Simulation summary

rhombohedral BaReF6 (R-3m, rhombohedral)
functional: DFT-PBEsol
magnetic moment: 0.38 μB/atom

trigonal Ga2Al4P5As (P3m1, trigonal), -3% biaxial strain in the (0001) plane
functional: GFN1-xTB (tight binding)
energy relative to the unstrained cell: 19.14 meV/atom
mean in-plane stress, positive in tension: -5.067 GPa

BaPb3S4 (Cmmm)
functional: AM05
formation energy: -0.99 eV/atom

orthorhombic Cs2AgAuS2 (Ama2, orthorhombic)
functional: optB88-vdW
remark: doubtful: it includes the strain energy of another functional's geometry
energy relative to the P-6m2 order with 0% unlike pairs: 4.366 meV/atom

orthorhombic W5V3 (Cmmm, orthorhombic)
functional: MACE-MPA-0 (machine-learned potential)
formation energy: -0.08 eV/atom

tetragonal F (I4/m, tetragonal)
functional: HSE06+D3
calculated band gap: 6.59 eV

hexagonal Ge3SiC4 (P-6m2, hexagonal), -2% uniaxial strain along [11-20]
functional: GW (G0W0@r²SCAN)
calculated smallest direct gap: 2.236 eV

trigonal WCrSi4C6 (P3m1, trigonal), +2.4% biaxial strain in the (0001) plane, other dimensions held
functional: hybrid DFT (HSE06)
magnetic moment: 0.17 μB/atom

Ga3N2P (Cmc21)
functional: DFT (r2SCAN)
hole mass (harmonic mean over directions): 0.401 m_e

tetragonal ZnAc2O4 (I4/mmm, tetragonal), -1% biaxial strain in the (001) plane
functional: r²SCANh
calculated smallest direct gap: 4.200 eV

orthorhombic Ag2HgPbS2Te2 (Aem2, orthorhombic)
functional: MS0
formation energy: -0.10 eV/atom

TiNi3 (Pmmn), at 5 GPa
functional: PET-MAD-S 1.6 (machine-learned potential)
volume: 11.2 Å³/atom
experimental value: TiNi3 (P63/mmc) at ambient pressure: volume = 11.67 Å³/atom (diffraction)

rhombohedral Sc3In3SnSe8 (R-3m, rhombohedral)
functional: DFT-PBEsol
elastic constant C33: 46.04 GPa
elastic constant C44: 25.89 GPa
Poisson's ratio (Hill average): 0.257
longitudinal speed of sound in a polycrystal: 3.622 km/s
transverse speed of sound in a polycrystal: 2.073 km/s
elastic Debye temperature: 232.9 K

cubic Ag6Bi2SC4O16 (Fd-3, cubic)
functional: DFT-PBEsol
lowest optical phonon at the zone centre (negative if imaginary): -37.18 cm⁻¹

monoclinic In3Ga4AlN8 (Pm, monoclinic)
functional: TASK
calculated band gap: 1.73 eV

orthorhombic HfPb2 (Cmcm, orthorhombic)
functional: DFT-PBEsol
remark: doubtful
density of states within about 0.2 eV of the Fermi level: 0.394 states/eV per atom